DFT results

Within r2SCAN, NaH₆SO₆F [#146] is found to have a calculated lowest direct band-gap energy E_dir of 5.405 eV.
Within WC, a two-dimensional structure of GeSe is found to have a calculated bandgap of 0.85 eV.
gamma-CuTi-type ZrAg ((100)-plane biaxial strain: -1%) was studied in r2SCAN, where its lattice parameter c equals 6.536 angstrom, its crystallographic density Dx equals 8.332 g/cm3, its average nearest-neighbor distance equals 2.902 angstrom, its minimum first-shell coordination distance d_min of Zr equals 2.930 angstrom, its longest Zr bond length in the first coordination shell equals 3.523 angstrom and its strain perpendicular to the (100) plane equals 1.197 %. Experimentally, unstrained ZrAg (P4/nmm) has a = 3.468, c = 6.603 Å (diffraction).
CrTaNbC3 [Amm2] (spins ferromagnetic) was studied in RPBE (remark: doubtful: it includes the strain energy of another functional's geometry), where its formation energy per atom equals -0.35 eV atom⁻¹.
Within PBEsol, Mn₃Ni [#221] (remark: doubtful) is found to have a formation energy per atom of -0.01 eV atom⁻¹.
Cd₂SnGeO₆ [#146] (cell parameters taken from Zn₂SnGeO₆) was studied in HSE06, where its calculated lowest direct band-gap energy E_dir equals 3.630 eV.
Fe [#139] was studied in LDA (remark: doubtful: it relaxed to a cell whose proportions differ from the given one's by over 8%), where its volume per atom equals 9.6 Å3/atom. In the lab, Fe (Im-3m) shows a volume of 11.77 Å³/atom (300 K, diffraction).
Within PET-OMAD-S (machine-learned potential), GeBi₂Te₄ [#119] is found to have a formation energy per atom of -0.05 eV atom⁻¹. Experiment gives GeBi2Te4 (R-3m) a formation enthalpy of -114 kJ/mol.